Simulation summary

| formula | space group | case | functional | ionization potential [eV] | experiment |
|---|---|---|---|---|---|
| PbMgO3 | R-3 | (0001) surface | r²SCAN | 6.38 | - |
| zinc aluminum selenide (ZnAl2Se4) | I-4 | (100) slab | r2SCAN+rVV10 | 6.12 | - |
| NiV2O6 | C2/m | (001) surface | r2SCAN+U+rVV10 | 7.06 | - |
| Th5N4H8 | P-1 | (001) surface | r²SCAN | 4.29 | - |
| (110) Cs2PdTe2 surface | Immm | - | r2SCAN+rVV10 | 3.21 | - |
| Sr3LuScO6 | R-3c | (11-20) surface | r²SCAN | 3.84 | - |
| (001) NaSiSrTe3 surface | C2/m | - | r²SCAN | 4.26 | - |
| Li12Mg3Hf2Zr7N18 | Cm | (010) surface | r²SCAN | 4.02 | - |
| (100) Ca2GaN4P surface | I-4 | - | r²SCAN | 4.90 | - |
| (010) monoclinic gallium(III) selenide surface | - | - | r²SCAN | 5.67 | - |
| (01-15) Pd2Sc2Se3 surface | R-3m | - | r²SCAN | 4.15 | - |
| (11-20) B2BeO4 surface | R-3 | - | r²SCAN | 5.80 | - |
| (12-2) CdNa3O5Sb surface | P-1 | - | r²SCAN | 4.96 | - |
| (010) La2S5Sn surface | Pbam | - | r2SCAN+rVV10 | 5.93 | - |
| (20-1) Ga3STe2 surface | C2/m | - | r2SCAN+rVV10 | 5.22 | - |
| (10-14) Ac2GeMgO6 surface | R-3 | - | r²SCAN | 6.13 | - |
| (130) Hf2N6Sr5 surface | C2/m | - | r²SCAN | 2.37 | - |
| (110) LiPd2ScTe2 surface | P-4m2 | - | r2SCAN+rVV10 | 4.18 | - |
| Rb2Lu2Ti3O10 | P21/c | (100) surface | r²SCAN | 2.96 | - |
| (001) Ag8Al6F32InTc surface | P-1 | - | r²SCAN | 3.51 | - |
| Fe2O3 | C2/m | (001) surface | r²SCAN | 6.25 | Fe2O3 (hematite (alpha, corundum type), R-3c): ionisation energy = 6.6 eV (film, photoelectron spectroscopy) |
| (001) S10Sc3Ta2 surface | C2/m | - | r2SCAN+D4 | 6.39 | - |
| (010) Cd15PdTe15 surface | Pc | - | r²SCAN | 5.12 | - |
| Si2ON2 | Cmc21 | (110) surface | r²SCAN | 6.92 | - |